CuW2O6 [Immm]
functional: r2SCAN+rVV10
atomic volume: 11 Å³/atom

protoenstatite (MgO3Si)
functional: SCAN
atomic volume: 11 Å³/atom
expt.: volume 10.76 Å³/atom (298 K, diffraction)

orthorhombic La2MnN4 [Pnma]
functional: r2SCAN meta-GGA
atomic volume: 14 Å³/atom

rhombohedral Hg2O2Pb [R-3m]
functional: r2SCANh
atomic volume: 22 Å³/atom